Crystal; Space group; Case; Theory; Result; expt.
ordered NbW₀.₂Mo₀.₈; P4/mmm; -; r²SCAN; states at the Fermi level 0.57 per eV per atom; -
Na₃WF₇; Cm; -; r²SCAN+U; volume 13 Å³/atom; -
ScVPt₂Sn₂; Pmn2₁; -; r²SCAN shifted to the HSE06 gap; "refractive index at long wavelengths 5.79; electronic permittivity 33.5; refractive index at 589 nm 3.81; birefringence at long wavelengths 0.338; birefringence at 589 nm 0.641; onset of direct absorption at 1 per μm 0.40 eV"; -
palmierite-type tristrontium phosphate; -; -; r²SCAN; "gap slope with pressure 73.4 meV/GPa; computed gap slope with log volume -7.06 eV; hydrostatic bulk modulus 96.2 GPa"; bulk modulus 89.5 GPa (powder, room-temperature synchrotron XRD in multianvil press to 20 GPa)
Ba₃Cu₂Al₉; Immm; -; r²SCAN; "elastic constant (C11) 122 GPa; elastic constant (C12) 34.0 GPa; elastic constant (C13) 26.8 GPa; elastic constant (C22) 72.2 GPa; elastic constant (C23) 16.8 GPa; elastic constant (C33) 109 GPa"; -
Pd₁₃Sb₂; P1̄; -; r²SCAN; resistivity times mean free path along worst axis 20.3 ×10⁻¹⁶ Ω m²; -
SrAg₂F₄; C2/m; -; r²SCAN; bulk modulus 20 GPa; -
ordered Mg₀.₂₅Hg₀.₅Cd₀.₂₅Te; I4̄2m; -; r²SCAN with spin–orbit coupling; r2SCAN gap with the coupling 0.51 eV; -
Y₂Rh₄IrB₄; Fmmm; -; r²SCAN; volume 14 Å³/atom; -
Sm₃Sb₅O₁₂; I4̄3m; -; r²SCAN; "elastic constant (C11) 136 GPa; elastic constant (C12) 33.2 GPa; elastic constant (C44) 40.5 GPa"; -
Eu4OCl6; P63mc; 151Eu Mössbauer spectrum; r²SCAN+rVV10; mean isomer shift against EuF3 -13.6 mm/s; -
Ca₃Fe₂O₅Cl₂; I4/mmm; -; r²SCAN+U+rVV10; "bulk over shear modulus 1.90; longitudinal sound speed 6.24 km/s; transverse sound speed 3.47 km/s; mean sound speed 3.87 km/s; Debye temperature 476 K; minimum lattice thermal conductivity 1.3 W/(m K)"; -
BaSrSn; Pnma; -; HSE06; "computed least direct gap 0.46 eV; computed band gap with spin-orbit coupling 0.44 eV; computed least direct gap with spin-orbit coupling 0.44 eV"; -
double perovskite Ca₂LuNbO₆; -; -; r²SCAN shifted to the HSE06 gap; "refractive index at long wavelengths 2.03; electronic permittivity 4.11; refractive index at 589 nm 2.07; birefringence at long wavelengths 0.019; birefringence at 589 nm 0.021; Abbe number 32"; -
rhodium diselenide; Pnnm; -; r²SCAN; "interband ε2 (0.5 eV) 34; interband ε2 (0.75 eV) 28; interband ε2 (1 eV) 14; interband ε2 (1.25 eV) 6.9; interband ε2 (1.5 eV) 6.7; interband ε2 (2 eV) 12"; -
CuUCl₆; C2/m; -; r²SCAN+U+rVV10; net magnetic moment 0.1 μB/atom; -
stannic selenite; R3; -; r²SCAN+rVV10; "hole mass (in the ab plane) 7.7 m_e; hole mass (along c) 3.2 m_e"; -
NiGeTaO₆; P4₂nm; -; HSE06; computed band gap 1.7 eV; -
Ba₄BiIr₃O₁₂; C2/m; -; r²SCAN; largest spin moment within a sphere 0.48 μB; -
Y₃Ru₄Al₁₂; P6₃/mmc; -; r²SCAN; site moments (Y) 0.06 μB; -
YBiFe2O6; R3; -; r²SCAN+U; mean electron effective mass 3.90 m_e; -
Pd9Ag2Sn; P4/mmm; 119Sn Mössbauer spectrum; r²SCAN; "isomer shift against CaSnO3 or SnO2 (Sn) 1.51 mm/s; quadrupole splitting (Sn) 0.28 mm/s; field gradient Vzz (Sn) -3.35 ×10²¹ V/m²; field gradient's asymmetry (Sn) 0.00"; -
LaCeTaN₄; Cmcm; -; r²SCAN with spin–orbit coupling; "valence spin splitting 0.00 meV; valence spin splitting coefficient α 0.00 eV Å; conduction spin splitting 0.00 meV; conduction spin splitting coefficient α 0.00 eV Å"; -
C20H26N4NiO8; P-1; -; r²SCAN+rVV10; "nearest neighbours (H–O) 0.99 Å; nearest neighbours (H–C) 1.08 Å; nearest neighbours (C–O) 1.24 Å; nearest neighbours (N–C) 1.30 Å; nearest neighbours (C–C) 1.38 Å; nearest neighbours (Ni–O) 1.83 Å"; -